Simulation summary

Formula	Space group	Case	Functional	Remark	Result	experiment
YPd8Ga4	C2/m	Hg_Ga, sublattice concentration 1/8	hybrid DFT (HSE06)	-	density of states within about 0.4 eV of the Fermi energy 0.319 states/eV per atom	-
Mn2FeCoAl2	P4mm	-	N12	-	density of states within about 0.4 eV of the Fermi energy 0.816 states/eV per atom; spin polarization around the Fermi energy -7.65 %; highest spin moment of any atom 2.041 Bohr magnetons; mixing enthalpy with respect to P4/nmm MnFeAl and P4/nmm MnCoAl -14.26 meV atom⁻¹	-
Zr2AlFe7Au2	Pm	far pair	DFT (PBEsol)	-	density of states within about 0.4 eV of the Fermi energy 0.873 states/eV per atom; spin polarization around the Fermi energy -32.05 %; total magnetization of the cell 23.98 Bohr magnetons; highest spin moment of any atom 2.034 Bohr magnetons; defect–defect interaction energy (negative if attractive) 0.132 eV	-
NbMo3Se6Te2	P3m1	I_Te (site 1 of 2), sublattice concentration 1/8	optB88-vdW	-	density of states within about 0.4 eV of the Fermi energy 0.350 states/eV per atom	-
NiAl2O4	Fd-3m	-	DFT (r2SCAN)	doubtful: this method may have relaxed the cell to another structure than the given one	density of states within about 0.4 eV of the Fermi energy 0.125 states/eV per atom; highest spin moment of any atom 1.642 Bohr magnetons	-
ScAu2AgGa2	P-3m1	Hf_Sc, sublattice concentration 1/6	DFT (r2SCAN)	-	density of states within about 0.4 eV of the Fermi energy 0.433 states/eV per atom	-
CaFeNiSi2	I-4m2	neutral Va_Si, 45-atom supercell	DFT (r2SCAN)	-	density of states within about 0.4 eV of the Fermi energy 0.605 states/eV per atom; spin polarization around the Fermi energy -11.59 %; total magnetization of the cell 18.9 Bohr magnetons; highest spin moment of any atom 2.883 Bohr magnetons	-
V4W5	I4/mmm	neutral W_V, 27-atom supercell	hybrid DFT (HSE06)	-	density of states within about 0.4 eV of the Fermi energy 0.613 states/eV per atom	-
TaWIr6	P4/mmm	neutral Ta_Ir (site 1 of 2), 32-atom supercell	SOGGA	-	density of states within about 0.4 eV of the Fermi energy 0.471 states/eV per atom	-
Nb3MnS6	P6322	Cd substituting for Mn, 1 in 4	r²SCAN+rVV10	-	density of states within about 0.4 eV of the Fermi energy 0.351 states/eV per atom; spin polarization around the Fermi energy 38.62 %; total magnetization of the cell 12.52 Bohr magnetons; highest spin moment of any atom 4.242 Bohr magnetons	-
L10 NiPt	-	-	MS-B86bl	doubtful: the cells may be in different spin or electronic states, so their differences needn't come from the stated change	density of states within about 0.4 eV of the Fermi energy 1.059 states/eV per atom; spin polarization around the Fermi energy -40.40 %; highest spin moment of any atom 0.870 Bohr magnetons	Ni0.5Pt0.5 (alloy, Fm-3m): ordered moment = 0.28 μB (for Ni, magnetic diffuse neutron scattering)
Sr5MgZn2	Fmmm	-	HISS	doubtful: it relaxed to a cell whose proportions differ from the given one's by over 8%	density of states within about 0.4 eV of the Fermi energy 0.883 states/eV per atom	-
NbMo3S2Se6	P3m1	neutral Va_Mo (site 3 of 3), 36-atom supercell	rMS-RPBEl	-	density of states within about 0.4 eV of the Fermi energy 0.404 states/eV per atom	-
WPd12Sn3	P4/mmm	neutral Va_Pd (site 5 of 5), 32-atom supercell	hybrid DFT (HSE06)	-	density of states within about 0.4 eV of the Fermi energy 0.414 states/eV per atom	-
Mg7In4Sn	P-3m1	neutral Mg-on-In antisite (site 1 of 2), 48-atom cell	mBEEF	-	density of states within about 0.4 eV of the Fermi energy 0.332 states/eV per atom	-
Ni4AgIn	F-43m	Au_Ni, sublattice concentration 1/16	optB88-vdW	not the ground state; doubtful	density of states within about 0.4 eV of the Fermi energy 1.021 states/eV per atom	-
Zr4NiCu	P4/mcc	-	hybrid DFT (HSE06)	-	density of states within about 0.4 eV of the Fermi energy 0.866 states/eV per atom	-
CrRu5Si4	P4/mmm	neutral Va_Cr, 40-atom supercell	r²SCAN+rVV10	not the ground state; doubtful	density of states within about 0.4 eV of the Fermi energy 0.339 states/eV per atom	-
MgSc2InN	P4/mmm	-	DFT (PBEsol)	-	density of states within about 0.4 eV of the Fermi energy 0.274 states/eV per atom	-
CaZnSi	P6_3/mmc	Cu_Zn, sublattice concentration 1/8	DFT (r2SCAN)	-	density of states within about 0.4 eV of the Fermi energy 0.174 states/eV per atom	-
Sc3Ru3ZnGa8	R3m	middle pair	hybrid DFT (HSE06)	-	density of states within about 0.4 eV of the Fermi energy 0.293 states/eV per atom	-
AgAuNi6In2	Cm	-	TM	-	density of states within about 0.4 eV of the Fermi energy 1.025 states/eV per atom	-
PtPd2Ag6	C2/m	Au_Ag (next to 8 Ag, 1 Pd and 3 Pt), dopant: Au, 4.17%	DFT (PBEsol)	-	density of states within about 0.4 eV of the Fermi energy 0.341 states/eV per atom	-
Ca2SnBiO6	R3	neutral Bi-on-Ca antisite (site 2 of 2), 30-atom cell	r²SCAN+SOC	-	density of states within about 0.4 eV of the Fermi energy 0.091 states/eV per atom	-
Y5Ir3	P63/mcm	Ta substituting for Y (14-fold site), 1 in 20	HISS	-	density of states within about 0.4 eV of the Fermi energy 0.573 states/eV per atom	-
Ni2Cu2Al3	R3m	Pd_Ni (site 2 of 2), dopant: Pd, 12.5%	DFT (PBEsol)	-	density of states within about 0.4 eV of the Fermi energy 0.535 states/eV per atom	-
Mg2AuAg	Fm-3m	Cd_Au, sublattice concentration 1/16	r²SCAN+D3(BJ)	-	density of states within about 0.4 eV of the Fermi energy 0.263 states/eV per atom	-
CaYPt2	P4/mmm	-	HISS	-	density of states within about 0.4 eV of the Fermi energy 0.360 states/eV per atom	-
PdAl	Pnma	-	DFT (PBEsol)	-	density of states within about 0.4 eV of the Fermi energy 0.408 states/eV per atom	-
SnSTe	Imma	-	HSE03	-	density of states within about 0.4 eV of the Fermi energy 0.170 states/eV per atom	-
Mg3La4	Cmmm	Sn_Mg, sublattice concentration 1/12	mBEEF	-	density of states within about 0.4 eV of the Fermi energy 1.308 states/eV per atom	-
Y3Pt2Si3	Cmcm	Al_Si (9-fold site), sublattice concentration 1/18	r²SCAN+SOC	-	density of states within about 0.4 eV of the Fermi energy 0.353 states/eV per atom	-